Computed values

crystal; symmetry; system; observed; theory; remark; highest-frequency Γ mode without LO–TO splitting [1/cm]
CdZnTe2; R3m, no. 160; ε_biax = -3.6% in the (0001) plane, all other strains zero; -; PET-OMat-S (machine-learned potential); without LO-TO splitting; 181
Ta2WRu9; P4/mmm, no. 123; -; -; SevenNet-0 (machine-learned potential); without LO-TO splitting; 208
zinc-blende indium nitride; -; -; InN (F-43m): highest zone-centre phonon 457 cm⁻¹ (film, Raman scattering); MACE-MPA-0 (machine-learned potential); without LO-TO splitting; 437
ScAlN2; P3m1, no. 156; -; -; PBE; without LO-TO splitting; 654
BC2N; Pmm2, no. 25; +4.5% uniaxial deformation along [010], cell otherwise fixed; -; PBE; without LO-TO splitting; 1216
SnSrTi2O6; P4/mmm, no. 123; -; -; MACE-MPA-0+D3(BJ) (machine-learned potential); without LO-TO splitting; 760
Cu6SnGa; Pmm2; -; -; PET-MAD-S 1.6 (machine-learned potential); without LO-TO splitting; 227
Ba2RuNbO6; Fm-3m, no. 225; -; -; SevenNet-l3i5 (machine-learned potential); without LO-TO splitting; 687
CuAu-ordered Ga2PAs; P-4m2, no. 115; -; -; GFN1-xTB (tight binding); without LO-TO splitting; 296
Hf5NbC3N3; P3m1, no. 156; -; -; MACE-MPA-0 (machine-learned potential); without LO-TO splitting; 524
In5N2Sb3; R3m; -; -; PET-OMat-S (machine-learned potential); without LO-TO splitting; 486
AlTaN2O; C2/m, no. 12; -; -; PBEsol; without LO-TO splitting; 879
Sn2SeTe; R-3m; -; -; PET-OMAD-S (machine-learned potential); without LO-TO splitting; 129
PbTiO2S; P4mm, no. 99; 5 GPa; -; PBE; without LO-TO splitting; 465
KLiH2S2; P-4m2; -; -; PBEsol; without LO-TO splitting; 2525
K2AgInCl6; Fm-3m; -; -; PBEsol; without LO-TO splitting; 294